Simulation summary

According to PBEsol, orthorhombic NaOH (remark: doubtful) has a Poisson's ratio (Hill average) of 0.292, a longitudinal speed of sound in a polycrystal of 4.821 km/s, a transverse speed of sound in a polycrystal of 2.614 km/s and an elastic Debye temperature of 396.8 K.
According to GFN1-xTB (tight binding), 3C-SiC (space group F4̄3m) has a Poisson's ratio (Hill average) of 0.226, a Vickers hardness (empirical estimate) of 20.74 GPa, a longitudinal speed of sound in a polycrystal of 11.46 km/s, a transverse speed of sound in a polycrystal of 6.819 km/s and an elastic Debye temperature of 1002 K. In the lab, SiC (F-43m) shows a Poisson's ratio of 0.16 (β, cubic, polycrystal, chemical vapor deposited), a microindentation hardness of 2500 kgf/mm² (β, cubic), a longitudinal speed of sound of 11.2 km/s (cubic) and a Debye temperature of 1200 K (3C). In the lab, SiC (phase not stated) shows a transverse speed of sound of 7700 m/s (ceramic, hot-pressed).
According to LDA, SnS (space group Fm3̄m) (at the lattice parameters of PbS) has a Poisson's ratio (Hill average) of 0.225, a longitudinal speed of sound in a polycrystal of 4.331 km/s, a transverse speed of sound in a polycrystal of 2.579 km/s and an elastic Debye temperature of 292.7 K. When unstrained SnS (Pnma) is measured, the Poisson's ratio is 0.251 (polycrystal, 97% dense, ultrasonic longitudinal and transverse speeds), the longitudinal speed of sound is 3715 m/s (ultrasonic pulse echo) and the transverse speed of sound is 1701 m/s (ultrasonic pulse echo). When unstrained SnS (orthorhombic layer, Pnma) is measured, the Debye temperature is 300 K (calorimetric, three-dimensional Debye fit over narrow temperature range).
At the PBEsol level, NaPF₆ (space group R3̄) (remark: doubtful) shows a Poisson's ratio (Hill average) of 0.135.
At the PBE level, cubic CsPbCl₃ (space group Pm3̄m) shows a Poisson's ratio (Hill average) of 0.312, a longitudinal speed of sound in a polycrystal of 2.951 km/s, a transverse speed of sound in a polycrystal of 1.542 km/s and an elastic Debye temperature of 153.3 K. Experimentally, it has a Poisson's ratio of 0.373 (cubic perovskite, 323 K, Hill average of single-crystal constants, pulse ultrasonic elastic constants), a longitudinal speed of sound of 2.594 km/s (cubic perovskite, 323 K, isotropic Hill average from single-crystal constants, pulse ultrasonic elastic constants), a transverse speed of sound of 1.166 km/s (cubic perovskite, 323 K, isotropic Hill average from single-crystal constants, pulse ultrasonic elastic constants) and a Debye temperature of 119 K (cubic perovskite, single crystal, 323 K, from elastic constants, isotropic Hill average from single-crystal elastic constants, ultrasonic pulse).
According to PBE, TiO2 (space group Fm-3m) (on the lattice of HfO2) has a Poisson's ratio (Hill average) of 0.358. In the lab, unstrained TiO2 (rutile, P42/mnm) shows a Poisson's ratio of 0.29.
According to PBEsol, K₂WCl₆ (space group Fm3̄m) has a Poisson's ratio (Hill average) of 0.290, a longitudinal speed of sound in a polycrystal of 2.815 km/s, a transverse speed of sound in a polycrystal of 1.531 km/s and an elastic Debye temperature of 173.3 K.
At the PBEsol+D3(BJ) level, zinc-blende GaN shows a Poisson's ratio (Hill average) of 0.272, a Vickers hardness (empirical estimate) of 15.99 GPa, a longitudinal speed of sound in a polycrystal of 7.378 km/s, a transverse speed of sound in a polycrystal of 4.131 km/s and an elastic Debye temperature of 611.8 K. As measured, GaN (F-43m) has a Knoop hardness of 17.95 GPa (zincblende). As measured, GaN (P63mc) has a Poisson's ratio of 0.23 (biaxial strain, survey of literature data, x-ray lattice strain) and a transverse speed of sound of 4.44 km/s (from the single-crystal elastic constants). As measured, GaN (wurtzite, P63mc) has a longitudinal speed of sound of 8 km/s and a Debye temperature of 600 K.
According to PBEsol, CsCl-type NiGa has a Poisson's ratio (Hill average) of 0.374.
According to PBEsol, NaCl-type SnSb has a Poisson's ratio (Hill average) of 0.294, a longitudinal speed of sound in a polycrystal of 3.707 km/s, a transverse speed of sound in a polycrystal of 2.002 km/s and an elastic Debye temperature of 218.9 K. Measurements on SnSb (rhombohedral, incommensurately modulated superlattice, R-3m) find a Debye temperature of 208 K (calorimetric, specific heat).
According to PBEsol, cubic Laves phase SrPt₂ (at the lattice parameters of BaPt₂) has a Poisson's ratio (Hill average) of 0.300, a longitudinal speed of sound in a polycrystal of 3.616 km/s, a transverse speed of sound in a polycrystal of 1.933 km/s and an elastic Debye temperature of 234.9 K.
At the PBEsol level, Ge-I shows a Poisson's ratio (Hill average) of 0.212, a Vickers hardness (empirical estimate) of 7.235 GPa, a longitudinal speed of sound in a polycrystal of 4.984 km/s, a transverse speed of sound in a polycrystal of 3.012 km/s and an elastic Debye temperature of 349.4 K. Experimentally, it has a Poisson's ratio of 0.278 (diamond cubic, 125 to 375 K), a microindentation hardness of 7.8 GPa, a longitudinal speed of sound of 5400 m/s (low frequency), a transverse speed of sound of 3.1 km/s (293 K) and a Debye temperature of 370 K (diamond structure, approximate value).
At the LDA level, Cu3Au-type ScPt₃ shows a Poisson's ratio (Hill average) of 0.300, a longitudinal speed of sound in a polycrystal of 4.794 km/s, a transverse speed of sound in a polycrystal of 2.561 km/s and an elastic Debye temperature of 344.8 K.
At the LDA level, alpha-Sn (space group Fd-3m) shows a Poisson's ratio (Hill average) of 0.248, a Vickers hardness (empirical estimate) of 4.172 GPa, a longitudinal speed of sound in a polycrystal of 3.713 km/s, a transverse speed of sound in a polycrystal of 2.150 km/s and an elastic Debye temperature of 221.5 K. As measured, it has a Debye temperature of 210 K (gray). As measured, Sn (I41/amd) has a Poisson's ratio of 0.33 (293 K, annealed), a Vickers hardness of 7 kgf/mm², or 0.069 GPa (microhardness) and a transverse speed of sound of 1.61 km/s. As measured, Sn (phase not stated) has a longitudinal speed of sound of 3.32 km/s (plate (bulk) velocity).
According to r²SCAN+D4, MgSe (space group F-43m) (on the lattice of MgS) has a Poisson's ratio (Hill average) of 0.444.
At the RPBE level, WO₃ (space group Pm3̄m) shows a Poisson's ratio (Hill average) of 0.265, a longitudinal speed of sound in a polycrystal of 7.668 km/s, a transverse speed of sound in a polycrystal of 4.334 km/s and an elastic Debye temperature of 591.3 K. Experimentally, WO3 (phase not stated) has a Debye temperature of 380 K (1 to 55 K, calorimetric, heat capacity).